DFT results

Al₄Sr (space group I4/mmm, No. 139), under biaxial strain of +3% in the (110) plane / PW91 / computed band-gap energy: 0.00 eV
SnSb₂Te₄, two-dimensional crystal, isotropic in-plane strain of -1.2% / DFT-HSE06 / computed band-gap energy: 0.83 eV
GaAlN2 (space group P3m1), on the lattice of InAlN2 / rSCAN / computed band-gap energy: 1.98 eV
TiSc₂SrO₆ (space group R3, No. 146) / DFT-HSE06 / computed band-gap energy: 5.19 eV
ZnGeO₂ (space group C2/m, No. 12), under an applied pressure of 3 GPa / HSE06@PBE / computed band-gap energy: 2.50 eV
LaGdV2O6 (space group P4/mmm) / HSEsol (remark: not the ground state) / computed band-gap energy: 0.00 eV
NbTa₃C₄ (space group Cmmm, No. 65), -3% axial strain in the [001] direction / DFT-PBE / computed band-gap energy: 0.00 eV
Si₂GeO₆ (space group C222, No. 21), under biaxial strain of -1% in the (010) plane / DFT (LDA) / computed band-gap energy: 4.46 eV
GaIn₃N₄ (space group P-43m, No. 215) / B3LYP / computed band-gap energy: 1.25 eV
Al2B2N3As (space group P-6m2) / HSEsol / computed band-gap energy: 0.00 eV
B20 AlPt (space group P213) / LAK / computed band-gap energy: 0.00 eV [observed: band gap 0 eV (a metal, no gap)]
Au3CuSn4 (space group C2/m), -2% biaxial strain in the (001) plane / DFT-r2SCAN / computed band-gap energy: 0.00 eV